1. RhPdAs (P-62m): r2SCAN modulus of rigidity (G) 54.8 GPa, Young's modulus E 150 GPa, Poisson's ratio ν 0.37, volumetric mass density 10.6 g/cm3, B 188 GPa, universal elastic anisotropy index 0.50
2. tin niobate (R3): HSE06 calculated smallest direct band-gap energy Eg,dir 3.27 eV, calculated fundamental gap including spin–orbit effects 3.22 eV, calculated smallest direct gap including spin–orbit coupling (SOC) 3.25 eV; vs experiment: SnNb2O6 (C2/c): band gap 2.4 eV
3. strontium yttrium tantalate (Fm-3m): r2SCAN ΔHf -3.40 eV/atom
4. Sr2In3Ge (Pmm2): r2SCAN lightness (L*) 76, CIELAB red-green coordinate a* -3, b* value 4, chroma (C*ab) 5